{"compound": "Ti₄GaC₂P", "space_group": "P6̄m2", "method": "PET-OMat-S (machine-learned potential)", "bulk modulus [GPa]": 149}
{"compound": "BaSb₂O₆", "space_group": "P4/mmm", "system": "under biaxial strain of +2% in the (001) plane", "measured": "unstrained BaSb2O6 (P-31m): volume = 15.59 Å³/atom (294 K, diffraction)", "method": "vdW-DF-C09", "volume [Å³ per atom]": 15.4}